First-principles data

At the AM05 level, FeB-type zirconium monogermanide(100) (t_film = 14.2 Å) (remark: doubtful: it includes the strain energy of another functional's geometry) shows an E_surf of 2.18 J/m^2. At the DFT (LDA) level, ScNaCs2F6 (P4/mmm, #123) shows a formation enthalpy of -3.76 eV per atom. According to DFT (r2SCAN), Sn substituting for Sb (site 1 of 2) in In4PAsSb2 (I-4) (1 in 8) has a lattice parameter a of 6.313 Å, a lattice parameter c of 12.41 Å, an average of the 4 shortest interatomic distances from the doping site of 2.787 Å and a relative variation of the volume per atom of 0.030 %. According to DFT-PBE, ordered Hf0.5Zr0.5O2(010) (P2_1/m, #11) (t_film = 3.6 Å) has a theoretical minimum direct band gap of 3.630 eV. According to DFT (LDA), SnAgAu2(11-20) (P-6m2, #187) (t_film = 6.2 Å) has an average nearest-neighbor distance ⟨dNN⟩ of 2.708 Å, an extent of the slab's atomic coordinates along the surface normal of 4.312 Å and a shortest interatomic distance d_min of 2.686 Å. At the DFT-PBE level, AlBP2 (Cm, #8) shows a N(EF) of 0.166 states/eV per atom. According to DFT-PBEsol, Al2Mg(10-11) (P-3m1, #164) (t_film = 5.1 Å) has a WF of 4.00 eV. According to DFT-PBE, InAlCdTe4 (I-4, #82) has an average volume per atom of 35.2 Å³/atom. According to DFT (LDA), GeSiN2O(010) (Cc, #9) (t_film = 5.6 Å) has an ionization energy of 6.46 eV. At the hybrid DFT (HSE06) level, ferric oxide(10-11) (R-3c, #167) (t_film = 5.8 Å) shows a maximum site-projected spin moment of 2.484 Bohr magnetons. According to r2SCAN0, lanthanum scandate (R-3c, #167) has a theoretical band-gap energy of 7.00 eV. Measurements on LaScO3 (Pnma) find a band gap of 6.0 eV (onset of optical conductivity). At the DFT-PBE level, a neutral S-on-Se antisite in a sheet of GaTlSSe (36-atom simulation cell) (remark: doubtful) shows an EA of 4.84 eV. At the DFT-PBEsol level, a neutral interstitial Li atom in ordered Si0.5Ge0.25Sn0.25 (P-4m2, #115) (32-atom cell, μi = μi(pure element)) shows an energy of formation of 0.03 eV. At the DFT-PBE level, a neutral vacant Cu site in 2H-copper gallium oxide (P6_3/mmc, #194) (in-plane strain: -1% biaxial, plane: (0001), cell size: 32 atoms, μi = μi(pure element)) shows an energy of formation of 0.95 eV. At the HSE06@PBE level, a sheet of aluminum nitride (P-6m2, #187) (1-layer) shows an EA of 2.18 eV. When AlN (wurtzite, P63mc) is measured, the electron affinity is 1.9 eV (298 K). According to DFT (r2SCAN), the (010) face of cotunnite (lead chloride) (t_film = 9.0 Å) has an EA of 3.37 eV. At the RPBE level, a substitutional Al impurity at the Pb site in CdPbTe2 (R-3m, #166) (substitution level 1/7) shows a theoretical energy of the lowest unoccupied state relative to the highest occupied state of 0.000 eV. According to DFT-PBE, the (001) surface of TiGeSi (C2/c) (10.9 Å film) has a WF of 3.93 eV. At the DFT-PBE level, Zn5La (P6/mmm, #191) (remark: doubtful: it includes the strain energy of another functional's geometry) shows a formation enthalpy of -0.29 eV per atom. In experiments on it, the formation enthalpy is -188 kJ/mol (give or take 0.039, at 298 K, by solution calorimetry in tin). According to HSEsol, rock salt tin telluride(001) (t_film = 12.8 Å) (remark: doubtful: the step to a band edge, which was taken from another method's bands, may not hold here) has an EA of 3.60 eV. In experiments on SnTe (cubic, Fm-3m), the electron affinity is 4.5 eV (298 K). According to MACE-MPA-0+D3(BJ) (machine-learned potential), In3Sc2YN6 (C2/m, #12) has a lowest zone-center optical phonon frequency (negative if imaginary) of 127.6 cm-1. At the DFT-PBE level, a neutral vacant C site (next to 3 Nb and 3 Ti) in Al2Nb3TiC2 (P3m1, #156) (32-atom simulation cell) shows an average outward relaxation of the first-neighbor shell around the defect of 0.042 Å and a maximum atomic displacement in the host lattice of 0.056 Å. At the DFT-PBEsol level, InHg2AgY4(11-20) (R-3m, #166) (t_film = 5.2 Å) shows an E_surf of 1.07 J/m^2. According to DFT-PBE, β-tin nitride(0001) (P6_3/m, #176) (t_film = 8.7 Å) has an average nearest-neighbor distance ⟨dNN⟩ of 2.031 Å, an extent of the slab's atomic coordinates along the surface normal of 7.704 Å and a shortest interatomic distance d_min of 1.973 Å.